Within r2SCAN, LiICl2 (space group #194) is found to have a theoretical smallest direct gap of 1.066 eV. Within GW (G₀W₀@r2SCAN), Cd2Mg2SeTe3 (space group R3m) is found to have a theoretical smallest direct gap of 2.229 eV. PbSbO2F (space group P21/m) was studied in rVV10, where its ⟨d⟩ from the Pb site to its 4 NNs equals 2.484 angstrom. Within vdW-DF-cx, Ir4In4AlB (space group #12) is found to have an electronic density of states near the Fermi level (within about 0.2 eV) of 0.337 states/eV per atom. TaNi2Al (space group #225) (+0.5% equibiaxial strain in (001)) was studied in r2SCAN, where its minimum optical phonon frequency ω_min at the Γ point (imaginary modes negative) equals 124.6 1/cm. Within optB88-vdW, TaTiMo2 (space group #12) is found to have an electronic density of states near the Fermi level (within about 0.2 eV) of 1.116 states/eV per atom and a Fermi-surface average of vF of 4.568 10⁵ m/s. RuCu2 (space group #164) was studied in rSCAN, where its volume per atom equals 12.4 Å³ per atom. Within r2SCAN+rVV10, MnSnS4 (space group #10) ([010]–[001] shear strain: +3%) is found to have a minimum optical phonon frequency ω_min at the Γ point (imaginary modes negative) of 105.3 1/cm. Sr2CuO3 (space group Immm) (-1.2% biaxial strain in the (001) plane) was studied in SevenNet-0 (machine-learned potential), where its minimum optical phonon frequency ω_min at the Γ point (imaginary modes negative) equals 112.2 1/cm. Within rev-vdW-DF2, FeI4 (space group #65) is found to have a theoretical energy gap of 0.00 eV. Within r2SCAN, In4NP2As (space group #8) is found to have a volume per atom of 23.5 Å³ per atom. Ti6PdPt (space group #200) (+0.75% equibiaxial strain in (110)) was studied in EAM (force field), where its minimum optical phonon frequency ω_min at the Γ point (imaginary modes negative) equals 73.92 1/cm. CsRhSe2 (space group #166) was studied in r2SCAN, where its lattice constant a equals 3.917 angstrom, its c-axis lattice parameter equals 23.13 angstrom, its calculated density equals 6.385 g cm⁻³ and its mean distance to the closest neighbouring atom equals 2.788 angstrom. Within PBEsol, PdNi (space group Pm-3m) is found to have a magnetic moment of 0.47 μB per atom. Experiment gives MgTe (F-43m) a band gap of 3.5 eV (quoted in the Experimental column of Table 1). Within DD-r2SCANH, zinc-blende magnesium telluride is found to have a theoretical energy gap of 3.93 eV. Within r2SCAN, SnGe5C2 (space group R3m) (+1.5% biaxial strain in the (0001) plane, other dimensions held) is found to have a mean distance to the closest neighbouring atom of 2.146 angstrom, a smallest first-neighbour distance of carbon of 1.520 angstrom and a largest C–ligand distance in the first coordination shell of 1.520 angstrom. InGaAl2N4 (space group P-42m) (-1% biaxial strain in the (001) plane) was studied in r2SCAN, where its volume per atom equals 11.7 Å³ per atom. Within HSE06, IrRhIn2 (space group #123) is found to have a minimum optical phonon frequency ω_min at the Γ point (imaginary modes negative) of 77.73 1/cm. In3Al2N2P3 (space group #160) (uniaxial [1-100] strain of +2.4%) was studied in HSE06, where its theoretical energy gap equals 0.00 eV. HfTi2Se6 (space group #148) was studied in PBEsol, where its theoretical energy gap equals 0.00 eV. Within PBEsol, SrSnHgO2Cl2 (space group Cm) is found to have an electron effective mass of 0.80 m0. Within HSE06, V4CrFe3 (space group #5) is found to have an electronic density of states near the Fermi level (within about 0.4 eV) of 0.483 states/eV per atom and a maximum zone-centre phonon frequency ω_max of the modelled cell of 375.1 1/cm. Within r2SCAN+D3(BJ)-ATM, LiTaF6 (lithium hexafluorotantalate) (space group #225) (lattice fixed to that of LiVF6) is found to have a low-frequency dielectric constant of 5.1. In3GaP3As (space group #6) (-2.25% biaxial (001) strain at constant perpendicular cell length) was studied in PET-OMAD-S+D3(BJ) (machine-learned potential), where its minimum optical phonon frequency ω_min at the Γ point (imaginary modes negative) equals 43.67 1/cm.